DFT results

Calculations on zinc blende AlP (in the GaP lattice) with HSE06+D3(BJ) yield a theoretical lowest direct bandgap of 4.361 eV. Experiment gives unstrained AlP (F-43m) a smallest direct gap of 3.62 eV (experimental value from Madelung's handbook). With SevenNet-0+D3(BJ) (machine-learned potential), we obtain for AuBiCl₄ (Cmmm, No. 65) an average volume per atom of 29 Å3/atom. With LDA, we obtain for Pb₂SnGe (P4̄m2, No. 115) (-1% [110] uniaxial strain) a mean density of states in a window of roughly ±0.2 eV centred on EF of 0.138 states/eV per atom, an E_strain of 0.391 meV atom⁻¹ and a uniaxial stress (+ tensile, − compressive) of -0.389 GPa. Calculations on CuIn (R3̄m, No. 166) (in the AuIn lattice) with PBEsol yield a mean density of states in a window of roughly ±0.2 eV centred on EF of 0.429 states/eV per atom. With PBE, we obtain for InAlPAs (P3m1, No. 156) (+1.5% [112̄0] uniaxial strain) an E_strain of 1.506 meV atom⁻¹ and a uniaxial stress (+ tensile, − compressive) of 1.302 GPa. Calculations on SnGeSi₂O₈ (C2, No. 5) (+1.6% [100] uniaxial strain) with PBE+D3(BJ) yield a hole effective mass mh* harmonically averaged over directions of 2.762 m0. With MS2, we obtain for InLiO (P4/mmm, No. 123) a theoretical bandgap of 0.0 eV. With AM05, we obtain for Pd (-3% (001) biaxial strain, out-of-plane dimension fixed) a mean density of states in a window of roughly ±0.2 eV centred on EF of 2.031 states/eV per atom and an average vF of 3.096 10⁵ m/s. Calculations on PbGeCSi (R3m) (at 4 GPa) with r2SCAN yield a theoretical bandgap of 0.0 eV. With PET-OMAD-S (machine-learned potential), we obtain for Li₂AuGe (F4̄3m, No. 216) (+0.8% [001] uniaxial strain) an E_strain of 0.083 meV atom⁻¹ and a uniaxial stress (+ tensile, − compressive) of 0.214 GPa. Calculations on chalcopyrite AgInSe2 (I-42d) (-2% biaxial strain in the (001) plane) with PBEsol yield an ε⊥ (normal to the (001) plane) of 2.979 %. Calculations on W₂B (Pbcn, No. 60) with r2SCAN yield a mean density of states in a window of roughly ±0.4 eV centred on EF of 0.390 states/eV per atom. With LAK, we obtain for a sheet of Pt3GeSe4 (remark: doubtful: it includes the strain energy of another functional's geometry) a ΔHf of 0.0 eV atom⁻¹. Calculations on Cd5S4Se (R3m) (-1.6% biaxial strain in the (10-10) plane) with PBEsol yield a unit-cell edge length c of 50.18 Å, a crystal density of 5.090 g/cm3, a ⟨dNN⟩ of 2.521 Å, a shortest Se–X distance (X in the first shell) of 2.590 Å, a longest Se–X distance (X = first-shell neighbor) of 2.617 Å and an ε⊥ (normal to the (101̄0) plane) of 1.807 %. With PBE, we obtain for Mo₂P₃F₃ (Cmmm, No. 65) a lowest zone-center optical phonon frequency (negative if imaginary) of -81.56 cm-1. Calculations on MgTiGeO₅ (Amm2, No. 38) (+4.5% (100) biaxial strain, out-of-plane dimension fixed) with HSEsol yield a theoretical lowest direct bandgap of 3.930 eV.